rubidium sodium phosphide (RbNa2P) (Pmmn) by DFT (PBEsol) → incompressibility 17 GPa
CoRh3As4S4 (R3) by PBEsol+DMFT → long-time d-shell moment in the paramagnet (maximum over sites) 0.030 μB, max. d-shell μ_inst 1.322 μB
Rh3Ga (Pm-3m), (111) surface, 10.9 Å film by HSE12s → calculated band gap 0.00 eV
gold zinc germanide (Au4ZnGe) (Fddd) by PET-OMat-S (machine-learned potential) (remark: doubtful: it relaxed to a cell whose proportions differ from the given one's by over 8%) → E_f -0.04 eV per atom
titanium nickel silicide (Ti2NiSi2) (P4/mbm) by HISS → V/N 13.4 Å^3/atom
Ta7Ir intermetallic (Pm-3), neutral interstitial O atom, 32-atom cell, Ir-rich by SevenNet-l3i5 (machine-learned potential) → E_form 0.66 eV
La8AsSe4S3 (R-3m), neutral S vacancy defect, 32-atom cell by DFT (PBEsol) → DOS within ~0.4 eV of EF 0.584 states/eV per atom
SrZnSn2 intermetallic (P21/m), (010) surface, 4.5 Å film by BEEF-vdW (remark: doubtful) → DOS within ~0.2 eV of EF 0.638 states/eV per atom
La2Pd4AuAl3 (P-4m2), neutral Al-on-La antisite, 40-atom cell by DFT (PBEsol) → DOS within ~0.4 eV of EF 0.542 states/eV per atom
Sc2Au3In intermetallic (P-3m1), neutral In antisite on the Sc site (next to 8 Au, 3 In and 3 Sc), 36-atom cell, from the pure elements by r2SCAN meta-GGA → E_form 1.72 eV
PtAu3 (R-3m), (11-20) surface, 7.1 Å film by r2SCAN+SOC (remark: doubtful) → DOS within ~0.2 eV of EF 0.501 states/eV per atom
sodium indium bromide (Na4InBr5) (I4/m) by N12 (remark: doubtful: it includes the strain energy of another functional's geometry) → E_f -1.30 eV per atom
scandium zirconium nitride (ScZr6N8) (Fm-3m), neutral interstitial N, 30-atom cell, from the pure elements by DFT (PBEsol) → E_form 2.98 eV
barium lanthanum oxide (Ba2LaO3) (Immm), (010) surface, 10.6 Å film by r2SCAN meta-GGA → surface energy γ 0.41 J m-2
HfTe2 (P-3m1), neutral Hf vacancy, under -2.4% of biaxial strain in the (0001) plane, 27-atom cell by rev-vdW-DF2 (remark: doubtful) → DOS within ~0.4 eV of EF 0.422 states/eV per atom
Y2NiZn intermetallic (P4/mmm), (110) surface, 4.8 Å film by r2SCAN meta-GGA → DOS within ~0.2 eV of EF 0.796 states/eV per atom
tungsten vanadium oxide (WVO4) (P-421m), (001) surface, 11.1 Å film by HSE06 hybrid DFT (remark: doubtful) → calculated band gap 0.50 eV
BaBiS2F (P4/nmm), (100) surface, 10.3 Å film by r2SCAN meta-GGA → electron affinity (EA) 4.36 eV
ordered PbSe0.5Te0.5 (C2/m), (010) surface, 4.4 Å film by HSE06 hybrid DFT → calculated band gap 1.91 eV [lab value: bulk PbSe0.5Te0.5 (alloy, Fm-3m): band gap = 0.3 eV (300 K, optical gap)]
scandium palladium sulfide (ScPd5S) (P4/mmm), neutral Pd vacancy defect (11-fold site), 28-atom cell, from the pure elements by DFT (PBEsol) → E_form 1.14 eV
HfPtCuIn intermetallic (F-43m) by DFT (PBEsol) → stiffness matrix element C44 80.44 GPa, νH 0.389
gallium sulfide (GaS) (Pnnm), (010) surface, 9.3 Å film by DFT (PBEsol) → surface energy γ 1.05 J m-2
wolframite-type NiMoO4 by DFT (PBEsol) → maximum local spin moment 1.456 μB [lab value: NiMoO4 (C2/m): ordered moment = 1.62 μB (for Ni, 1.5 K, neutron powder diffraction)]
V3Cr5 intermetallic (Cmmm) by r2SCAN meta-GGA → lattice parameter along the a axis 5.761 Å, cell parameter along the b axis 8.134 Å, c-axis length 4.069 Å